Within DFT-r2SCAN, orthorhombic TbAgSe2 (#62) is found to have a volume of 26 Å³ per atom.

rhombohedral BiSbTeSe2 (#160) was studied in r²SCAN+rVV10, where its magnetic moment equals 0.0 μB per atom.

Within r²SCAN+rVV10, hexagonal Ba3AuI5 (#187) is found to have a formation energy of -1.8 eV per atom.

Within r²SCAN+rVV10, the (11-26) surface of rhombohedral CaMgTeSe (#160) is found to have a surface energy of 0.6 J/m².

Cs2AgVS4 (Fddd) was studied in r²SCAN+rVV10, where its volume equals 30 Å³ per atom. In experiments on it, the volume is 30.87 Å³/atom (diffraction).

hexagonal Ti4VN5 (#194) was studied in DFT-r2SCAN, where its formation energy equals -1.8 eV per atom.

The (100) surface of orthorhombic Ho5Ru2Te2 (#64) was studied in RPBE, where its adsorption energy of H by RPBE equals -0.45 eV, its adsorption energy of CO by RPBE equals -0.67 eV and its adsorption energy of H less that of CO by RPBE equals 0.22 eV.

Within DFT-r2SCAN, the (001) surface of tetragonal K2HgTe (#123) is found to have a surface energy of 0.2 J/m².

Ge_Ga in orthorhombic ZnGaSnAs3 (#44) was studied in the study of a defect (r²SCAN+rVV10, against HSE06's band edges), where its defect's formation energy in mid-gap, under the growth that favours it equals 0.17 eV.

The (0001) surface of hexagonal Co3Ni (#194) was studied in PET-MAD, on structures that it relaxed and DFT didn't (remark: on (0001), next to Co), where its barrier to splitting gaseous H2O by a learned potential, which relaxed the structures equals 0.04 eV, its barrier to splitting adsorbed H2O by a learned potential, which relaxed the structures equals 0.59 eV, its transition-state energy for splitting H2O by a learned potential, which relaxed the structures equals 0.04 eV and its energy of H2O's fragments side by side by a learned potential, which relaxed the structures equals -1.55 eV.

RbNbO3 (P4mm) was studied in DFT-HSE06, where its calculated band gap equals 3.1 eV.

orthorhombic Fe8GaGe2 (#71) was studied in DFT-r2SCAN, where its mean energy of a set of vacancies equals 1.25 eV.

Within r²SCAN+U, monoclinic SrMn3(P2O7)2 (#14) is found to have a bulk modulus of 89 GPa.

The (0001) surface of hexagonal Ti2MoTe2S4 (#194) was studied in r²SCAN+rVV10, where its work function equals 5.8 eV.

Bismuth dissolved at low concentration in monoclinic Pd11Ag24Bi (#8) was studied in DFT-r2SCAN (remark: with the Bi on Ag), where its heat of solution of the dopant equals 0.17 eV, its heat of solution of the dopant at saturation equals 0.98 eV, its change of volume by one atom of the dopant equals 9.8 Å³ and its binding energy of the dopant with a vacancy equals 0.66 eV.

BiSbO2S (P21/m) was studied in r²SCAN+D4, where its volume equals 20 Å³ per atom.

BaIrAs2 (Cmcm) was studied in DFT-PBEsol, where its magnetic moment equals 0.0 μB per atom.

monoclinic Lu15RuW8O48 (#3) was studied in DFT-HSE06, where its calculated band gap equals 2.6 eV.

Within DFT-r2SCAN, triclinic La2O2(O2) (#2) is found to have a bulk modulus of 96 GPa.

orthorhombic Hf5Ti2N8 (#71) (compare: mixture) was studied in RPBE, where its volume in RPBE equals 11.94 Å³ per atom and its formation energy in RPBE equals -1.454 eV per atom.

rhombohedral copper ditelluride (#166) was studied in r²SCAN+D4, where its formation energy equals 0.1 eV per atom.

Within DFT-r2SCAN, orthorhombic KNbB2O6 (#36) is found to have a formation energy of -2.6 eV per atom.

Within PET-MAD, the (0001) surface of Zr3Mo2N6 (P-6m2) is found to have an adsorption energy of whole H2O by a learned potential, which relaxed the structures of -0.36 eV.

Within HSE06+D3, orthorhombic NdCu3Se2S (#62) is found to have a volume of 18 Å³ per atom.

HfTiWC3 (Imm2) was studied in DFT-r2SCAN, where its magnetic moment equals 0.0 μB per atom.

Within r²SCAN+rVV10, Ba2InSb2F (P212121) (elements: metals) is found to have an energy of the cheapest swap of two unlike atoms of 2.63 eV.

Within DFT-r2SCAN, ZrTi7N8 (Fm-3m) is found to have a bulk modulus of 290 GPa.

orthorhombic NbV3O10 (#31) was studied in DFT-r2SCAN, where its bulk modulus equals 41 GPa.

The (010) surface of AgInGeS4 (Pnma) was studied in DFT-r2SCAN, where its surface energy equals 0.3 J/m².

Within DFT-HSE06, HfGe7O16 (P2) is found to have a formation energy of -1.9 eV per atom.

tetragonal Hf3TaNi4GaSn3 (#111) was studied in DFT-HSE06, where its calculated band gap equals 0.6 eV.

Within PET-MAD, on structures that it relaxed and DFT didn't, the (111) surface of TcGa2Al (P42/mnm) (remark: on (111), C next to Al and Tc, H to Tc) is found to have an energy of CH4's fragments side by side by a learned potential, which relaxed the structures of -0.24 eV.